Relaxed structures from a DFT study of Fe on Ge's site in GeO2 (P42/mnm)

They can include metastable forms and reference structures, such as a clean host or a free molecule. Learned potentials proposed many of the starting structures, and made any amorphous part.

A periodic cell (FeGe31O64, charge -2), relaxed in r2SCAN with forces of up to 0.15 eV/Å left:
96
Lattice="0 8.8233 -5.7402 8.8233 0 -5.7402 -8.8233 0 -5.7402" pbc="T T T"
O 0.869 7.943 -15.735
O -1.366 7.469 -14.341
O 3.076 7.467 -14.336
O 0.847 3.564 -12.918
O -0.868 5.274 -12.912
Ge -2.216 6.616 -12.921
Ge 2.193 6.623 -12.914
O -3.561 7.962 -12.912
O 0.848 7.966 -12.91
O 5.255 7.97 -12.918
O 1.36 1.377 -11.48
O -1.37 3.084 -11.48
O 3.07 3.079 -11.479
Ge -0.014 4.401 -11.479
Ge 4.403 4.414 -11.48
O 5.737 5.747 -11.48
O -3.072 5.758 -11.48
O 1.337 5.757 -11.48
O -5.751 7.464 -11.48
O -1.361 7.474 -11.48
O 3.059 7.481 -11.48
Ge -4.431 8.818 -11.48
Ge 2.179 2.188 -10.063
Ge 6.628 6.636 -10.065
O 0.849 7.967 -10.05
O -0.883 0.886 -9.995
Ge -2.18 2.174 -10.04
O -3.558 3.55 -10.043
O 0.847 3.562 -10.041
O 5.264 3.553 -10.046
O -5.282 5.277 -10.043
O -0.869 5.274 -10.047
O 3.544 5.274 -10.047
Ge -2.217 6.616 -10.039
Ge 2.193 6.623 -10.046
Ge -6.66 6.653 -10.041
O -3.561 7.962 -10.047
O 5.255 7.97 -10.042
Ge -0.009 0.002 -8.653
Ge 4.404 0.001 -8.609
O -3.092 1.359 -8.596
O 1.351 1.356 -8.599
O 5.73 1.359 -8.624
O -5.767 3.067 -8.599
O -1.369 3.089 -8.595
O 3.057 3.067 -8.62
O 7.458 3.085 -8.623
Ge -4.42 4.413 -8.612
Ge -0.008 4.413 -8.61
Ge 4.403 4.414 -8.607
Ge 8.816 4.413 -8.61
O -7.473 5.739 -8.596
O 1.351 5.739 -8.624
O -3.073 5.759 -8.599
O 5.751 5.76 -8.62
O -1.365 7.468 -8.621
O 3.077 7.466 -8.624
O -5.27 0.857 -7.178
O -0.865 0.86 -7.169
O 3.545 0.864 -7.172
Ge -6.644 2.189 -7.155
Ge -2.21 2.203 -7.174
Ge 2.2 2.21 -7.181
Ge 6.643 2.173 -7.178
O 5.265 3.55 -7.177
O -3.561 3.552 -7.172
O 0.852 3.552 -7.172
O -5.28 5.274 -7.173
O -0.863 5.263 -7.179
O 3.541 5.277 -7.176
Ge -2.195 6.638 -7.155
Ge 2.163 6.653 -7.179
O 0.871 7.946 -7.224
Ge -0.008 0.001 -5.74
Ge 4.415 0.007 -5.74
Fe 8.815 0.002 -5.74
O -3.075 1.345 -5.739
O 1.345 1.352 -5.74
O 5.734 1.363 -5.739
O -1.354 3.069 -5.74
O 3.056 3.067 -5.74
Ge -0.002 4.425 -5.74
Ge 4.404 4.413 -5.74
O 1.353 5.743 -5.74
O -1.374 7.449 -5.739
O -5.27 0.856 -4.301
O -0.864 0.86 -4.31
O 3.544 0.863 -4.307
Ge -2.21 2.203 -4.305
Ge 2.2 2.21 -4.298
O 0.852 3.552 -4.308
O -0.864 5.262 -4.3
Ge 4.404 0.001 -2.87
O 1.348 1.359 -2.88
Ge -0.008 0.001 -2.827
O -0.891 0.877 -1.484

A periodic cell (FeGe31O64, charge -2, atomic moments summing to 3.9 μB), relaxed in r2SCAN:
96
Lattice="0 8.8233 -5.7402 8.8233 0 -5.7402 -8.8233 0 -5.7402" pbc="T T T"
O 0.897 7.927 -15.68
O -1.36 7.466 -14.342
O 0.852 3.555 -12.92
O -0.861 5.273 -12.913
Ge -2.207 6.618 -12.919
Ge 2.205 6.619 -12.915
O -3.552 7.963 -12.913
O 0.859 7.964 -12.904
O 5.269 7.971 -12.92
O -1.357 3.074 -11.482
Ge -0.007 4.399 -11.482
O -3.066 5.759 -11.482
O 1.347 5.752 -11.482
O -5.751 7.468 -11.482
O -1.351 7.474 -11.482
O 3.072 7.476 -11.482
Ge -4.426 8.818 -11.482
Ge 2.205 2.207 -10.058
O -0.861 5.273 -10.051
Ge 6.617 6.619 -10.058
O -3.552 7.963 -10.051
O 0.859 7.964 -10.059
Ge -2.185 2.186 -10.033
O -3.551 3.551 -10.047
O 0.852 3.554 -10.043
O 5.27 3.554 -10.045
O -5.273 5.274 -10.047
O 3.552 5.272 -10.045
Ge -6.64 6.64 -10.033
Ge -2.207 6.618 -10.044
Ge 2.205 6.619 -10.049
O 5.269 7.971 -10.043
O -0.898 0.899 -9.94
Ge -0.001 0.001 -8.63
O -3.103 1.369 -8.59
O 1.358 1.36 -8.602
O 5.72 1.369 -8.634
O -5.756 3.069 -8.609
O -1.369 3.104 -8.59
O 3.067 3.069 -8.615
O 7.454 3.104 -8.634
Ge -4.412 4.413 -8.613
Ge 0 4.413 -8.612
Ge 4.411 4.413 -8.61
O -7.456 5.721 -8.59
O 1.368 5.722 -8.634
O -3.068 5.757 -8.608
O 5.755 5.757 -8.614
O -5.721 7.457 -8.59
O -1.36 7.465 -8.621
O 3.102 7.456 -8.633
O 0.897 7.926 -7.284
O -5.27 0.854 -7.18
O -0.861 0.861 -7.164
O 3.551 0.862 -7.173
Ge -6.618 2.207 -7.165
Ge -2.206 2.207 -7.175
Ge 2.206 2.207 -7.179
Ge 6.638 2.186 -7.19
O -3.553 3.553 -7.178
O 0.86 3.552 -7.173
O 5.272 3.552 -7.177
O -5.271 5.272 -7.178
O -0.853 5.271 -7.18
O 3.55 5.274 -7.176
Ge -2.206 6.619 -7.165
Ge 2.184 6.64 -7.19
Ge -0.001 0.001 -5.742
Ge 4.425 0.007 -5.742
O -3.073 1.349 -5.742
O -7.422 1.403 -5.741
O 1.35 1.351 -5.742
O 5.75 1.357 -5.742
O -5.733 3.092 -5.741
O -1.348 3.073 -5.742
O 3.065 3.066 -5.742
Ge -4.412 4.413 -5.742
Ge 0.006 4.427 -5.742
Ge 4.411 4.413 -5.741
O -3.092 5.733 -5.741
O 1.356 5.751 -5.741
O -1.402 7.423 -5.741
O -5.27 0.854 -4.303
O -0.86 0.861 -4.319
O 3.551 0.862 -4.311
Ge -2.206 2.207 -4.309
Ge 2.206 2.207 -4.304
O 0.86 3.552 -4.31
O -0.854 5.271 -4.303
Ge -4.412 0.001 -2.871
Ge -0.001 0.001 -2.853
Ge 4.411 0.001 -2.871
O 1.359 1.36 -2.881
Ge -0.001 4.412 -2.872
O -0.898 0.899 -1.544
Fe -0.001 0.001 -0.002

A periodic cell (FeGe31O64, charge -2, atomic moments summing to 1.9 μB), relaxed in r2SCAN with forces of up to 0.14 eV/Å left:
96
Lattice="0 8.8233 -5.7402 8.8233 0 -5.7402 -8.8233 0 -5.7402" pbc="T T T"
O 0.873 7.951 -15.742
O -1.356 7.47 -14.346
O 0.858 3.563 -12.92
O -0.862 5.274 -12.914
Ge -2.208 6.617 -12.922
Ge 2.202 6.622 -12.92
O -3.552 7.962 -12.914
O 0.856 7.967 -12.915
O 5.261 7.966 -12.92
O -1.352 3.072 -11.482
Ge -0.003 4.406 -11.482
O -3.066 5.758 -11.482
O 1.345 5.759 -11.482
O -5.754 7.473 -11.482
O -1.35 7.475 -11.482
O 3.065 7.48 -11.482
Ge -4.419 8.822 -11.482
Ge 2.198 2.2 -10.064
Ge 6.624 6.625 -10.063
O -0.875 0.876 -10
Ge -2.178 2.179 -10.043
O -3.547 3.547 -10.049
O 5.274 3.549 -10.04
O 0.857 3.562 -10.043
O -5.277 5.278 -10.049
O -0.863 5.274 -10.05
O 3.548 5.276 -10.04
Ge -6.647 6.647 -10.043
Ge -2.208 6.617 -10.042
Ge 2.202 6.622 -10.044
O -3.552 7.962 -10.05
O 0.857 7.967 -10.048
O 5.261 7.965 -10.043
Ge -0.001 0.001 -8.643
O -3.082 1.355 -8.605
O 1.355 1.356 -8.606
O 5.742 1.354 -8.618
O -5.758 3.068 -8.606
O -1.355 3.083 -8.605
O 3.065 3.067 -8.617
O 7.469 3.082 -8.618
Ge -4.412 4.413 -8.617
Ge -0.001 4.413 -8.612
Ge 4.411 4.412 -8.606
O -7.47 5.744 -8.606
O 1.354 5.743 -8.619
O -3.067 5.758 -8.606
O 5.756 5.757 -8.617
O -5.744 7.471 -8.606
O -1.355 7.47 -8.617
O 3.08 7.471 -8.619
O -5.262 0.86 -7.18
O -0.857 0.858 -7.174
O 3.551 0.863 -7.174
Ge -6.625 2.2 -7.16
Ge -2.203 2.204 -7.18
Ge 2.207 2.208 -7.181
Ge 6.646 2.178 -7.181
O -3.55 3.549 -7.183
O 5.276 3.547 -7.174
O 0.861 3.552 -7.174
O -5.275 5.276 -7.183
O -0.858 5.263 -7.18
O 3.546 5.278 -7.174
Ge -2.199 6.626 -7.16
Ge 2.177 6.647 -7.181
O 0.874 7.949 -7.223
Ge 0 0.001 -5.741
Ge 4.418 0.004 -5.741
O -3.066 1.346 -5.742
O 1.349 1.35 -5.742
O -7.449 1.375 -5.741
O 5.753 1.352 -5.742
O -5.737 3.088 -5.742
O -1.346 3.067 -5.742
O 3.066 3.067 -5.741
Ge -4.412 4.413 -5.741
Ge 0.002 4.42 -5.741
Ge 4.411 4.413 -5.742
O -3.087 5.737 -5.742
O 1.35 5.754 -5.742
O -1.375 7.45 -5.741
O -5.262 0.86 -4.303
O -0.858 0.859 -4.308
O 3.551 0.864 -4.309
Ge -2.203 2.204 -4.304
Ge 2.206 2.208 -4.302
O 0.861 3.552 -4.309
O -0.859 5.263 -4.303
Ge -4.412 0.001 -2.872
Ge 4.411 0.001 -2.871
O 1.355 1.356 -2.877
Ge 0 4.412 -2.872
Ge 0 0.001 -2.84
O -0.874 0.875 -1.482
Fe -0.001 0.001 -0.002

A periodic cell (FeGe31O64, atomic moments summing to 1.9 μB), relaxed in r2SCAN with forces of up to 0.14 eV/Å left:
96
Lattice="0 8.8233 -5.7402 8.8233 0 -5.7402 -8.8233 0 -5.7402" pbc="T T T"
O 0.852 7.971 -15.792
O 1.345 5.763 -14.352
O 3.06 7.48 -14.352
O -1.347 7.478 -14.349
O 0.856 3.55 -12.916
O -0.859 5.271 -12.918
Ge -2.208 6.617 -12.916
Ge 2.203 6.62 -12.916
O -3.554 7.965 -12.918
O 0.859 7.965 -12.916
O 5.273 7.967 -12.916
O -1.35 3.069 -11.482
Ge -0.002 4.412 -11.482
O -3.066 5.759 -11.482
O 1.346 5.758 -11.482
O -5.756 7.476 -11.482
O -1.349 7.476 -11.482
O 3.065 7.478 -11.482
O -0.853 0.854 -10.052
Ge -2.202 2.203 -10.051
O 5.268 3.555 -10.05
O 3.554 5.271 -10.051
Ge -6.622 6.623 -10.051
Ge 2.198 2.2 -10.041
O -3.553 3.553 -10.046
O 0.855 3.551 -10.048
O -5.271 5.272 -10.045
O -0.858 5.271 -10.046
Ge -2.208 6.617 -10.048
Ge 2.203 6.621 -10.048
Ge 6.624 6.626 -10.041
O -3.555 7.966 -10.046
O 0.858 7.965 -10.048
O 5.272 7.967 -10.047
Ge -0.001 0.001 -8.617
O -3.061 1.345 -8.612
O 1.346 1.347 -8.609
O -5.76 3.065 -8.611
O -1.346 3.062 -8.612
O 3.063 3.066 -8.612
Ge -4.412 4.412 -8.613
Ge -0.001 4.412 -8.611
Ge 4.411 4.413 -8.611
O -3.064 5.76 -8.611
O 1.345 5.763 -8.611
O 5.759 5.76 -8.612
O -1.348 7.478 -8.615
O 3.06 7.48 -8.611
O -5.274 0.858 -7.176
O -0.859 0.861 -7.176
O 3.553 0.86 -7.177
Ge -6.625 2.2 -7.183
Ge -2.204 2.205 -7.176
Ge 2.207 2.208 -7.176
Ge 6.621 2.203 -7.172
O -3.555 3.554 -7.173
O 0.858 3.554 -7.177
O 5.27 3.554 -7.178
O -5.27 5.271 -7.173
O -0.856 5.275 -7.176
O 3.553 5.272 -7.178
Ge -2.199 6.625 -7.182
Ge 2.201 6.623 -7.172
O 0.852 7.971 -7.171
Ge -4.413 -0.001 -5.742
Ge -0.001 0.001 -5.742
Ge 4.412 0.003 -5.741
O -7.494 1.33 -5.742
O -3.067 1.347 -5.742
O 1.348 1.349 -5.741
O 5.755 1.35 -5.742
O -5.774 3.052 -5.741
O -1.347 3.068 -5.742
O 3.064 3.066 -5.742
Ge -4.412 4.413 -5.742
Ge 0.001 4.413 -5.742
Ge 4.411 4.412 -5.741
O -3.051 5.773 -5.741
O 1.349 5.756 -5.742
O -1.331 7.495 -5.741
O -5.274 0.858 -4.307
O -0.859 0.86 -4.307
O 3.553 0.86 -4.306
Ge -2.204 2.205 -4.309
Ge 2.207 2.209 -4.307
O 0.857 3.554 -4.306
O -0.857 5.275 -4.308
Ge -4.412 0.001 -2.871
Ge -0.001 0.001 -2.866
Ge 4.411 0.001 -2.871
O -3.061 1.346 -2.872
O 1.346 1.347 -2.874
O -1.346 3.062 -2.872
Ge -0.001 4.412 -2.871
O -0.854 0.855 -1.431
Fe 0 0.001 -0.002

A periodic cell (FeGe31O64, atomic moments summing to 3.9 μB), relaxed in r2SCAN with forces of up to 0.11 eV/Å left:
96
Lattice="0 8.8233 -5.7402 8.8233 0 -5.7402 -8.8233 0 -5.7402" pbc="T T T"
O 0.854 7.97 -15.802
O 1.338 5.772 -14.36
O -1.346 7.478 -14.362
O 3.052 7.485 -14.361
O 0.865 3.57 -12.919
O -0.86 5.274 -12.918
Ge -2.204 6.621 -12.919
Ge 2.204 6.619 -12.919
O -3.551 7.964 -12.918
O 0.858 7.966 -12.919
O 5.254 7.958 -12.919
O -1.35 3.071 -11.482
Ge 0.002 4.416 -11.481
O -3.064 5.761 -11.482
O 1.344 5.765 -11.482
O -5.754 7.475 -11.482
O -1.346 7.479 -11.482
O 3.058 7.48 -11.482
Ge 4.407 8.822 -11.482
O -0.858 0.858 -10.057
Ge -2.213 2.214 -10.052
Ge 2.218 2.22 -10.055
Ge -6.611 6.611 -10.054
Ge 6.604 6.606 -10.055
O 5.274 3.55 -10.037
O -3.555 3.556 -10.047
O 0.865 3.569 -10.044
O -5.269 5.27 -10.047
O -0.861 5.274 -10.046
O 3.549 5.275 -10.038
Ge -2.204 6.621 -10.045
Ge 2.205 6.618 -10.046
O -3.551 7.964 -10.046
O 0.859 7.965 -10.046
O 5.254 7.959 -10.044
Ge -0.002 0.003 -8.61
O -3.055 1.341 -8.619
O 1.346 1.347 -8.622
O -5.759 3.066 -8.614
O -1.341 3.056 -8.619
O 3.064 3.066 -8.609
Ge -4.412 4.413 -8.611
Ge -0.001 4.413 -8.612
Ge 4.411 4.413 -8.613
O -3.066 5.76 -8.614
O 1.34 5.77 -8.605
O 5.758 5.759 -8.609
O -1.347 7.479 -8.602
O 3.054 7.484 -8.605
Ge 0.001 8.822 -8.614
O -5.256 0.867 -7.179
O -0.86 0.861 -7.177
O 3.55 0.861 -7.178
Ge -6.605 2.22 -7.168
Ge -2.207 2.207 -7.178
Ge 2.203 2.204 -7.178
Ge 6.609 2.215 -7.169
O -3.55 3.55 -7.185
O 0.859 3.551 -7.177
O 5.268 3.556 -7.176
O -5.275 5.276 -7.186
O -0.866 5.256 -7.179
O 3.554 5.27 -7.177
Ge -2.219 6.606 -7.168
Ge 2.213 6.611 -7.172
O 0.857 7.967 -7.166
Ge -4.409 0.004 -5.742
Ge -0.001 0.001 -5.742
O -3.06 1.346 -5.741
O 1.344 1.346 -5.742
O -7.425 1.4 -5.742
O 5.753 1.35 -5.741
O -5.732 3.093 -5.741
O -1.345 3.06 -5.741
O 3.063 3.064 -5.742
Ge -4.412 4.413 -5.742
Ge -0.004 4.409 -5.742
Ge 4.411 4.413 -5.741
O -3.093 5.732 -5.742
O 1.348 5.755 -5.742
O -1.4 7.425 -5.742
O -5.255 0.867 -4.304
O -0.859 0.86 -4.304
O 3.55 0.861 -4.306
Ge -2.206 2.206 -4.305
Ge 2.203 2.204 -4.305
O 0.859 3.552 -4.305
O -0.867 5.255 -4.304
Ge -4.412 0.001 -2.871
Ge 4.411 0.001 -2.871
O -3.053 1.34 -2.863
O 1.345 1.347 -2.861
O -1.34 3.053 -2.863
Ge -0.001 4.413 -2.871
O -0.855 0.856 -1.422
Fe -0.001 0.001 -0.002

A periodic cell (FeGe31O64, charge +2), relaxed in r2SCAN with forces of up to 0.17 eV/Å left:
96
Lattice="0 8.8233 -5.7402 8.8233 0 -5.7402 -8.8233 0 -5.7402" pbc="T T T"
O 0.856 7.974 -15.808
O -1.333 7.48 -14.352
Ge -4.404 8.822 -14.35
O 0.865 3.545 -12.912
O -0.85 5.27 -12.916
Ge -2.198 6.615 -12.913
Ge 2.213 6.618 -12.914
O -3.545 7.963 -12.917
O 0.868 7.962 -12.914
O 5.287 7.965 -12.912
O -1.335 3.06 -11.48
Ge -4.403 4.41 -11.48
Ge 0.009 4.415 -11.48
O -3.057 5.756 -11.48
O 1.357 5.755 -11.48
O -5.752 7.479 -11.48
O -1.339 7.475 -11.48
O 3.074 7.476 -11.481
Fe -8.819 8.82 -11.478
Ge -4.398 8.822 -11.48
Ge 0.008 8.822 -11.481
Ge 4.415 8.822 -11.48
O -0.841 0.846 -10.065
Ge -6.599 6.607 -10.051
Ge -2.207 2.215 -10.05
Ge 2.213 2.202 -10.036
O 0.865 3.544 -10.048
O -3.547 3.552 -10.044
O 5.278 3.552 -10.049
O -5.26 5.268 -10.044
O -0.85 5.269 -10.044
O 3.563 5.27 -10.049
Ge -2.198 6.615 -10.048
Ge 2.213 6.618 -10.047
Ge 6.626 6.616 -10.033
O -3.544 7.963 -10.043
O 0.868 7.962 -10.048
O 5.287 7.965 -10.049
Ge 0.007 0 -8.603
O -3.048 1.34 -8.613
O 1.351 1.341 -8.613
O -5.752 3.063 -8.612
O -1.333 3.056 -8.613
O 3.072 3.063 -8.609
Ge -8.816 4.411 -8.61
Ge -4.404 4.409 -8.608
Ge 0.008 4.411 -8.611
Ge 4.42 4.409 -8.612
O -7.473 5.767 -8.614
O -3.056 5.756 -8.613
O 1.35 5.767 -8.606
O 5.767 5.757 -8.607
O -5.759 7.481 -8.614
O -1.334 7.48 -8.608
O 3.064 7.481 -8.606
Ge -4.403 8.822 -8.61
Ge 0.008 8.822 -8.619
O -5.27 0.856 -7.171
O -0.852 0.86 -7.173
O 3.563 0.858 -7.177
Ge -6.611 2.204 -7.184
Ge -2.196 2.204 -7.174
Ge 2.215 2.205 -7.173
Ge 6.616 2.214 -7.169
O -3.546 3.552 -7.171
O 0.867 3.552 -7.177
O 5.276 3.552 -7.176
O -5.261 5.27 -7.172
O -0.847 5.279 -7.171
O 3.562 5.268 -7.177
Ge -2.198 6.616 -7.188
Ge 2.224 6.607 -7.169
O 0.854 7.976 -7.15
O -7.5 1.315 -5.741
O -3.057 1.346 -5.74
O 1.356 1.346 -5.74
O 5.771 1.342 -5.74
O -5.766 3.049 -5.74
O -1.34 3.066 -5.74
O 3.073 3.065 -5.74
Ge -4.404 4.41 -5.74
Ge 0.008 4.406 -5.74
O -3.038 5.775 -5.74
O 1.352 5.76 -5.74
O -1.308 7.505 -5.741
O -5.269 0.856 -4.309
O -0.852 0.86 -4.308
O 3.562 0.858 -4.303
Ge -2.196 2.204 -4.306
Ge 2.215 2.205 -4.308
O 0.866 3.551 -4.303
O -0.848 5.278 -4.309
O -3.046 1.339 -2.866
O 1.351 1.341 -2.867
O -1.333 3.054 -2.866
O -0.838 0.844 -1.414

A periodic cell (FeGe31O64, charge +2, atomic moments summing to 2 μB), relaxed in r2SCAN with forces of up to 0.32 eV/Å left:
96
Lattice="0 8.8233 -5.7402 8.8233 0 -5.7402 -8.8233 0 -5.7402" pbc="T T T"
O 0.848 7.976 -15.818
O 1.34 5.773 -14.36
O -1.339 7.486 -14.359
O 3.051 7.484 -14.361
O 0.857 3.55 -12.915
O -0.858 5.274 -12.919
Ge -2.206 6.619 -12.914
Ge 2.206 6.618 -12.916
O -3.551 7.967 -12.919
O 0.861 7.962 -12.915
O 5.274 7.967 -12.915
O -1.348 3.068 -11.482
Ge 0 4.418 -11.482
O -3.065 5.759 -11.482
O 1.347 5.759 -11.482
O -5.757 7.477 -11.482
O -1.346 7.479 -11.482
O 3.064 7.477 -11.482
O -0.848 0.849 -10.078
Ge -2.228 2.229 -10.055
Ge -6.596 6.596 -10.055
Ge -2.206 6.619 -10.05
Ge 2.208 2.21 -10.034
O 0.856 3.549 -10.048
O -3.56 3.56 -10.044
O 5.269 3.555 -10.05
O -5.264 5.265 -10.044
O -0.857 5.274 -10.044
O 3.553 5.271 -10.05
Ge 2.206 6.618 -10.048
Ge 6.614 6.615 -10.034
O -3.551 7.967 -10.044
O 0.861 7.963 -10.048
O 5.274 7.967 -10.048
Ge 0 0.001 -8.594
O -3.052 1.341 -8.62
O 1.338 1.339 -8.619
O -5.761 3.064 -8.617
O -1.341 3.053 -8.62
O 3.063 3.064 -8.606
Ge -4.412 4.413 -8.608
Ge -0.001 4.413 -8.612
Ge 4.411 4.413 -8.615
O -3.063 5.761 -8.617
O 1.341 5.772 -8.603
O 5.759 5.761 -8.606
O -1.339 7.486 -8.605
O 3.051 7.484 -8.603
O -5.275 0.859 -7.175
O -0.863 0.863 -7.176
O 3.55 0.858 -7.179
Ge -6.615 2.21 -7.19
Ge -2.207 2.207 -7.176
Ge 2.205 2.206 -7.174
Ge 6.595 2.229 -7.169
O -3.555 3.555 -7.174
O 0.856 3.551 -7.179
O 5.263 3.56 -7.179
O -5.27 5.271 -7.174
O -0.857 5.276 -7.175
O 3.559 5.265 -7.179
Ge -2.209 6.616 -7.189
Ge 2.227 6.596 -7.168
O 0.848 7.976 -7.145
Ge -4.407 0.002 -5.742
Ge -0.001 0.001 -5.742
Ge 4.406 0 -5.741
O -7.493 1.331 -5.742
O -3.066 1.349 -5.742
O 1.345 1.346 -5.742
O 5.756 1.349 -5.742
O -5.775 3.05 -5.742
O -1.349 3.067 -5.742
O 3.064 3.066 -5.742
Ge -4.412 4.413 -5.741
Ge -0.001 4.407 -5.742
Ge 4.411 4.413 -5.741
O -3.05 5.775 -5.741
O 1.347 5.757 -5.742
O -1.332 7.494 -5.741
O -5.275 0.859 -4.308
O -0.862 0.863 -4.308
O 3.55 0.858 -4.304
Ge -2.207 2.208 -4.308
Ge 2.205 2.206 -4.31
O 0.856 3.551 -4.304
O -0.858 5.276 -4.309
Ge -4.412 0.001 -2.871
Ge -0.001 0.002 -2.889
Ge 4.411 0.001 -2.871
O -3.052 1.342 -2.864
O 1.338 1.339 -2.864
O -1.341 3.053 -2.863
Ge -0.001 4.413 -2.871
O -0.849 0.85 -1.405
Fe 0 0.001 -0.002

A periodic cell (FeGe31O64, charge -1, atomic moments summing to 1 μB), relaxed in r2SCAN with forces of up to 0.15 eV/Å left:
96
Lattice="0 8.8233 -5.7402 8.8233 0 -5.7402 -8.8233 0 -5.7402" pbc="T T T"
O 0.86 7.962 -15.757
O 1.346 5.754 -14.345
O -1.359 7.476 -14.344
O 3.067 7.476 -14.345
O 0.849 3.56 -12.917
O -0.865 5.275 -12.916
Ge -2.214 6.619 -12.92
Ge 2.197 6.624 -12.916
O -3.559 7.967 -12.916
O 0.852 7.968 -12.913
O 5.262 7.973 -12.918
O 1.344 1.354 -11.482
O -1.36 3.078 -11.482
O 3.057 3.068 -11.482
Ge -0.011 4.411 -11.482
Ge 4.406 4.416 -11.482
O -3.071 5.762 -11.482
O 1.341 5.76 -11.482
O 5.754 5.764 -11.482
O -5.758 7.475 -11.482
O -1.357 7.478 -11.482
O 3.061 7.483 -11.482
O 7.468 7.479 -11.482
Ge 2.186 2.197 -10.053
Ge 6.625 6.636 -10.055
O 0.853 7.968 -10.051
O -0.87 0.872 -10.017
Ge -2.189 2.188 -10.046
O -3.556 3.554 -10.045
O 0.848 3.558 -10.046
O 5.264 3.557 -10.049
O -5.279 5.279 -10.046
O -0.865 5.276 -10.048
O 3.548 5.275 -10.05
Ge -6.646 6.645 -10.046
Ge -2.215 6.619 -10.044
Ge 2.198 6.624 -10.048
O -3.56 7.968 -10.048
O 5.262 7.972 -10.046
Ge -0.006 0.005 -8.633
Ge 4.406 0.005 -8.612
O -3.079 1.356 -8.605
O 1.347 1.356 -8.603
O 5.745 1.357 -8.619
O -5.765 3.07 -8.607
O -1.359 3.079 -8.605
O 3.058 3.07 -8.617
O 7.465 3.078 -8.619
Ge -4.418 4.417 -8.614
Ge -0.006 4.416 -8.612
Ge 4.406 4.417 -8.609
Ge 8.818 4.416 -8.612
O -3.07 5.763 -8.606
O 1.347 5.754 -8.619
O 5.754 5.763 -8.617
O -1.359 7.476 -8.62
O 3.067 7.476 -8.619
O -5.274 0.861 -7.178
O -0.864 0.864 -7.173
O 3.548 0.865 -7.176
Ge -6.637 2.197 -7.17
Ge -2.21 2.208 -7.176
Ge 2.203 2.213 -7.179
Ge 6.634 2.188 -7.177
O -3.56 3.557 -7.174
O 0.854 3.557 -7.176
O 5.267 3.554 -7.178
O -5.276 5.275 -7.174
O -0.86 5.274 -7.178
O 3.545 5.279 -7.178
Ge -2.198 6.636 -7.169
Ge 2.177 6.645 -7.178
O 0.859 7.961 -7.207
Ge -4.423 0 -5.742
Ge -0.006 0.004 -5.742
Ge 4.412 0.009 -5.742
Fe 8.818 0.005 -5.742
O -3.073 1.35 -5.742
O 1.345 1.355 -5.742
O 5.746 1.358 -5.741
O -1.352 3.072 -5.742
O 3.059 3.071 -5.742
Ge -0.002 4.422 -5.742
Ge 4.406 4.416 -5.742
O 1.349 5.755 -5.742
O -5.274 0.86 -4.306
O -0.864 0.864 -4.311
O 3.548 0.865 -4.307
Ge -2.209 2.208 -4.309
Ge 2.203 2.213 -4.304
O 0.853 3.557 -4.308
O -0.861 5.273 -4.306
Ge -0.006 0.004 -2.851
Ge 4.406 0.004 -2.872
O 1.347 1.357 -2.88
O -0.871 0.871 -1.467

A periodic cell (FeGe31O64, charge -1, atomic moments summing to 2.9 μB), relaxed in r2SCAN with forces of up to 0.16 eV/Å left:
96
Lattice="0 8.8233 -5.7402 8.8233 0 -5.7402 -8.8233 0 -5.7402" pbc="T T T"
O 0.856 7.96 -15.763
O 1.339 5.757 -14.348
O -1.363 7.47 -14.349
O 3.06 7.478 -14.348
O 0.855 3.569 -12.918
O -0.869 5.272 -12.914
Ge -2.213 6.619 -12.918
Ge 2.196 6.62 -12.916
O -3.561 7.963 -12.913
O 0.85 7.966 -12.913
O 5.248 7.962 -12.918
O 1.399 1.408 -11.48
O -1.358 3.072 -11.48
O 3.086 3.095 -11.48
Ge -0.009 4.41 -11.48
Ge 4.404 4.413 -11.48
O 5.721 5.731 -11.48
O -3.072 5.761 -11.48
O 1.338 5.762 -11.48
O 7.408 7.418 -11.48
O -5.761 7.475 -11.48
O -1.356 7.477 -11.48
O 3.055 7.479 -11.48
Ge 2.205 2.214 -10.053
Ge 6.602 6.612 -10.053
O -0.874 0.867 -10.023
Ge -2.196 2.189 -10.045
O -3.558 3.551 -10.046
O 0.855 3.568 -10.042
O 5.266 3.551 -10.037
O -5.282 5.275 -10.047
O -0.869 5.272 -10.046
O 3.542 5.275 -10.037
Ge -6.644 6.637 -10.046
Ge -2.213 6.619 -10.042
Ge 2.197 6.62 -10.044
O -3.561 7.963 -10.046
O 0.85 7.966 -10.047
O 5.248 7.962 -10.041
Ge -0.009 0.002 -8.628
Ge 4.404 0.002 -8.61
O -3.076 1.349 -8.607
O 5.748 1.349 -8.612
O 1.347 1.356 -8.61
O -5.764 3.069 -8.611
O -1.355 3.07 -8.607
O 3.06 3.069 -8.609
O 7.468 3.069 -8.612
Ge -4.42 4.413 -8.614
Ge -0.008 4.413 -8.61
Ge 4.403 4.413 -8.605
Ge 8.816 4.413 -8.61
O -3.076 5.757 -8.61
O 1.34 5.756 -8.613
O 5.747 5.757 -8.609
O -1.363 7.47 -8.61
O 3.06 7.477 -8.613
O -5.264 0.864 -7.178
O -0.867 0.86 -7.173
O 3.544 0.862 -7.174
Ge -6.618 2.214 -7.166
Ge -2.213 2.206 -7.176
Ge 2.196 2.206 -7.178
Ge 6.628 2.189 -7.173
O -3.558 3.551 -7.182
O 0.853 3.554 -7.173
O 5.265 3.551 -7.173
O -5.282 5.275 -7.183
O -0.871 5.258 -7.178
O 3.541 5.275 -7.173
Ge -2.221 6.612 -7.166
Ge 2.179 6.637 -7.174
O 0.857 7.959 -7.197
Ge -4.423 0 -5.74
Ge -0.008 0.001 -5.74
Ge 4.407 0.003 -5.74
Fe 8.816 0.001 -5.74
O -3.071 1.347 -5.739
O 1.34 1.349 -5.74
O 5.745 1.351 -5.739
O -1.353 3.065 -5.74
O 3.055 3.065 -5.74
Ge -0.007 4.417 -5.74
Ge 4.404 4.413 -5.74
O 1.342 5.755 -5.74
O -5.264 0.865 -4.301
O -0.866 0.859 -4.306
O 3.544 0.862 -4.306
Ge -2.213 2.206 -4.303
Ge 2.196 2.206 -4.302
O 0.853 3.554 -4.306
O -0.871 5.257 -4.301
Ge -0.008 0.001 -2.852
Ge 4.404 0.001 -2.87
O 1.347 1.356 -2.87
O -0.873 0.866 -1.456
